DFT results

| crystal | space group | case | theory | remark | net moment [μB per atom] | measured |
|---|---|---|---|---|---|---|
| Ti5Cr3C2N2 | C2 | - | DFT (r2SCAN) | doubtful | 0.34 | - |
| CsCl-type MnPd | - | -2% equibiaxial strain in (111) | hybrid DFT (HSE06) | not the ground state | 2.42 | - |
| MnGe2SeTe2 | Immm | - | hybrid DFT (HSE06) | not the ground state | 0.83 | - |
| CaCrCoC2 | I-4m2 | - | DFT (r2SCAN) | - | 0.28 | - |
| Fe2CoPd9 | P4/mmm | - | DFT (r2SCAN) | - | 1.00 | - |
| Na2BiFeO4 | P2/m | - | mBJ | - | 0.00 | - |
| CrNbO3 | R-3c | - | v2-sregTM | - | 0.98 | - |
| C12H36Cl12O6S6Tc3 | P-1 | pressurized to 3 GPa | vdW-DF-cx | - | 0.12 | - |
| Co | Pm-3n | - | DFT (r2SCAN) | - | 1.86 | Co (fcc): saturation moment per atom = 1.75 μB (extrapolated from high-temperature measurements on pure Co, magnetization) |
| Ta4TiCrFe2 | P4/mmm | - | r2SCAN+SOC | - | 0.11 | - |
| MnSTe | P-6m2 | - | r2SCAN+rVV10 | not the ground state | 1.01 | - |
| TiMn2 | Fd-3m | spins tetrahedral | DFT-PBEsol | - | 0.00 | - |
| NaHoO2 | R-3m | - | r2SCAN50 | - | 1.00 | - |
| TaFeTe2 | P3m1 | ferromagnetic alignment | PBEsol+SOC | - | 0.21 | - |
| CrMoFe2As4 | Pm | - | vdW-DF2 | - | 0.68 | - |
| Ba4TiRu3O12 | R-3m | pressurized to 5 GPa | AM05 | - | 0.11 | - |
| Ru6Cd5P | Immm | - | AM05 | - | 0.13 | - |
| GdHgGa | P63/mmc | - | OFR2 | - | 2.48 | - |
| TiAu2 | I4/mmm | - | SOGGA | - | 0.09 | - |
| CoPt2 | Immm | ferromagnetic alignment | PBEsol+SOC | - | 0.82 | - |
| FeNi4 | I4/m | - | DFT (r2SCAN) | - | 1.17 | Fe0.2Ni0.8 (alloy, Fm-3m): saturation moment per atom = 1.06 μB (magnetization below 5 K) |
| FeCuSbAsS6 | R3 | - | DFT (r2SCAN) | - | 0.10 | - |
| CoCu5Ni2 | I4/mmm | - | LDA (VWN) | - | 0.19 | - |
| NpAsS | P4/nmm | +1.5% equibiaxial strain in (001), other strain components zero | DFT (r2SCAN) | - | 1.27 | - |